Simulation summary

| Crystal | Space group | System | Functional | Remark | Result | measured |
|---|---|---|---|---|---|---|
| Mg1 S2 Sc2 Se1 Te1 | P1 | - | PBEsol | doubtful: two programs disagree under PBEsol | hole conductivity effective mass (directional harmonic mean) 2.508 m_0 | - |
| NbAs2 | C2/m | +0.5% biaxial strain in the (001) plane | r2SCANh+SOC | - | V/N 18 Å^3/atom | unstrained NbAs2 (C2/m): volume 18.01 Å³/atom (295 K, diffraction) |
| Hf1 Ir2 Sc3 | Fmm2 | lattice fixed to that of HfSc3Co2 | PBEsol | - | DOS within ~0.2 eV of EF 1.130 states/eV per atom | - |
| MgCdSn2P4 | I-4 | - | LDA | - | hole conductivity effective mass (directional harmonic mean) 0.207 m_0 | - |
| As1 La1 Mg1 O1 | P4/nmm | - | r2SCAN | - | electron effective mass m* 0.43 m_0 | - |
| As3 P1 Sc4 | Cmmm | -1.5% [010] uniaxial strain | PBEsol | - | computed band gap 0.0 eV | - |
| Ca1 Cu3 Mg2 | P4/mmm | - | PBEsol | - | V/N 17 Å^3/atom | - |
| Ti2TaC3 | Immm | - | r2SCAN | - | computed band gap 0.0 eV | - |
| V2C | P-31m | - | AM05 | without LO-TO splitting | highest Γ-point phonon frequency 747 cm^-1 | - |
| Cd2 Mg1 Te4 Zn1 | P-42m | - | HSE06 | - | computed Eg (direct) 2.011 eV; hole conductivity effective mass (directional harmonic mean) 0.281 m_0 | - |
| C2 Ge7 Si5 | R3m | - | PBEsol | - | DOS within ~0.4 eV of EF 0.127 states/eV per atom; polycrystalline shear modulus in the Voigt-Reuss-Hill approximation 54.80 GPa; isotropic Young's modulus in the Voigt–Reuss–Hill (VRH) scheme 136.6 GPa; elastic stiffness c11 153.1 GPa; elastic stiffness c12 54.39 GPa; elastic stiffness c13 45.51 GPa | - |
| La1 S4 Sc3 | Pm-3m | biaxially strained by +1.5% in the (001) plane, cell otherwise fixed | PBEsol | without LO-TO splitting | highest Γ-point phonon frequency 385 cm^-1 | - |
| Rb2PdF2Br2 | Pmm2 | - | TM | doubtful | hole conductivity effective mass (directional harmonic mean) 2.756 m_0 | - |
| Ca1 Hg1 O2 | P63/mmc | - | r2SCAN | - | unit-cell parameter a 3.575 Å; unit cell dimension c 12.47 Å; density ρ 6.564 g/cm^3 | - |
| As1 Ca2 Cl1 Mg2 Se2 | Imm2 | - | r2SCAN+D3(BJ) | - | lowest zone-center optical phonon frequency (negative if imaginary) 26.34 cm^-1; mean high-frequency relative permittivity 5.689; mean long-wavelength refractive index 2.385 | - |
| Al2 Ir6 Zn3 Zr1 | Immm | +1.5% biaxial strain parallel to (100) | r2SCAN | - | V/N 14 Å^3/atom | - |